monoclinic LaScO3 [No. 11], (001) surface plane, 19.2 Å film by LDA -> calculated smallest direct gap 3.384 eV [expt.: bulk LaScO3 (Pnma): band gap 6.0 eV (onset of optical conductivity)]
monoclinic Nb3VO10 [No. 6] by PET-OMAD-S+D3(BJ) (machine-learned potential) -> highest zone-centre vibration of the computed cell 984.2 cm⁻¹
In3Se4 [Fd-3m] by PBEsol -> calculated band gap 0.0 eV [expt.: In3Se4 (phase not stated): optical gap 0.55 eV (approximate, self-doped n-type)]
InSbS2Se [P21/m], sheet, 1 layer by HSEsol -> electron affinity 4.1 eV
triclinic Hf3Nb4C2N5 [No. 1], O-for-N substitution (site 3 of 5), 1 in 10 by r²SCAN+rVV10 -> substitution energy -1.6 eV
tetragonal Sr2PbSnO [No. 123] by SevenNet-l3i5 (machine-learned potential) -> volume 27 Å³ per atom
monoclinic ordered Sr0.75Ca0.25SnO3 [No. 6] by r²SCAN+D3(BJ) -> calculated widest gap near the Fermi level 2.851 eV, calculated gap between filled and empty levels 2.851 eV
MgAl2O4 [Cmcm], Ti substituting for Mg, 1 in 6 by PBEsol+DMFT -> largest lasting moment of a d shell in the paramagnet 1.911 μB, largest instantaneous moment of a d shell 2.022 μB
AuAl [Pnma], (100) surface, 9.3 Å film by HSE06 (remark: doubtful) -> density of states within about 0.2 eV of the Fermi level 0.356 states/eV per atom
tetragonal InS [No. 140] by PET-MAD-S 1.6 (machine-learned potential) -> energy of formation -0.6 eV per atom [expt.: InS (Pnnm): formation enthalpy -138.1 kJ/mol (298.15 K)]
tetragonal VMnAl2 [No. 123], neutral Mn-on-vanadium antisite defect, 32-atom cell, from the pure elements by PBEsol -> defect formation energy 0.3 eV
orthorhombic Cu2CdSnSe2Te2 [No. 42], Ag-for-Cu substitution, 1 in 8 by rev-vdW-DF2 -> density of states within about 0.4 eV of the Fermi level 0.164 states/eV per atom